First-principles data

rhombohedral RuNbSr8O12 in R-3, #148 was studied in MACE-MPA-0 (machine-learned potential) (remark: without LO-TO splitting), where its maximum zone-center phonon frequency (no LO-TO splitting) equals 624 cm-1.
Within HSE06+D3, orthorhombic C7BrF4N in Pna21, #33 (P = 2 GPa) is found to have a volume of 12.8 Å^3/atom. When C7BrF4N (Pna21) at ambient pressure is measured, the volume is 14.34 Å³/atom (180 K, diffraction).
hexagonal ordered GaTe0.25Se0.75 in P63mc, #186 (+1.5% [1-100] uniaxial strain) was studied in r²SCAN+D4, where its harmonic mean of the directional hole effective masses equals 0.216 m₀.
tetragonal ordered Zr0.5Ti0.5Co in P4/mmm, #123 (P4/mmm chemical order, 33% hetero-pairs) was studied in PET-OMat-S (machine-learned potential), where its volume equals 14.5 Å^3/atom.
Within HISS, Sc2FeZn4Ge2 in I4/mmm (remark: doubtful) is found to have a volume of 17.3 Å^3/atom.
monoclinic MoVPtTe6 in Cm, #8 was studied in PBEsol+DMFT, where its largest screened d-shell local moment in the paramagnetic phase equals 0.294 Bohr magnetons, its largest instantaneous d-electron local moment equals 1.907 Bohr magnetons and its quasiparticle mass enhancement factor m*/mb equals 1.164.
Within DFT-LDA, tetragonal ZnPd2Co in P4mm, #99 (ε_biax = +0.75% in the (001) plane) is found to have a near-Fermi-level density of states (DOS, window half-width ≈ 0.2 eV) of 0.854 states/eV per atom, a Fermi-surface average of vF of 2.934 10⁵ m/s, a spin polarization near the Fermi level of -57.73 %, a highest spin magnetic moment among all atomic sites of 1.500 Bohr magnetons, an E_MAE (easy axis > 0) of 0.101 meV atom⁻¹ and a magneto-crystalline anisotropy energy (MAE) per volume (positive values favour an easy axis) of 1.265 MJ/m³.
Within r²SCAN+rVV10, cubic GaNiMo6 in Pm-3, #200 is found to have a volume of 14.7 Å^3/atom.
monoclinic TiSb3P in Pm, #6 (+3% [010] uniaxial strain) was studied in r2SCAN meta-GGA, where its unit cell dimension a equals 6.041 Å, its unit-cell edge length b equals 3.365 Å, its unit-cell parameter c equals 6.521 Å, its density equals 6.086 g cm⁻³, its mean NN distance equals 2.656 Å and its shortest P–neighbor distance in the first coordination shell equals 2.463 Å.
Within GLLB-SC, In2TaNbO8 in P2 (+2.4% biaxial strain in the (010) plane) is found to have a calculated minimum vertical band gap of 5.782 eV.
Within SevenNet-0 (machine-learned potential), tetragonal SnAl2BaO6 in P4/mmm, #123 is found to have an elastic modulus C44 of 41.29 GPa and a Poisson's ratio νH in the Hill approximation of 0.419.
Ag3VTe4 in P-43m was studied in TASK, where its harmonic mean of the directional hole effective masses equals 0.519 m₀.
tetragonal MoCuO4 in P4/nbm, #125 was studied in HSE06 hybrid DFT, where its calculated energy band gap equals 0.00 eV.
Within HSE06+D3(BJ), orthorhombic CuSiO3 in Pmma, #51 (ε_biax = -1.6% in the (001) plane) (remark: not the ground state) is found to have a highest spin magnetic moment among all atomic sites of 0.749 Bohr magnetons.
Within PET-OMat-S (machine-learned potential), tetragonal Ag4Ni2PtCo in I4mm, #107 is found to have a GH of 39.46 GPa, a modulus of elasticity (Hill average) of 107.3 GPa, an elastic modulus C11 of 158.4 GPa, an elastic modulus C12 of 126.0 GPa, an elastic modulus C13 of 109.0 GPa and an elastic modulus C33 of 152.2 GPa.
rhombohedral ordered Si2.5Ge1.5C in R3m, #160 (+2.25% shear deformation between [11-20] and [1-100]) was studied in r2SCAN meta-GGA, where its near-Fermi-level density of states (DOS, window half-width ≈ 0.2 eV) equals 0.110 states/eV per atom, its energy difference ΔE with respect to the unstrained lattice equals 1.093 meV atom⁻¹ and its shear component of the stress tensor equals 1.174 GPa.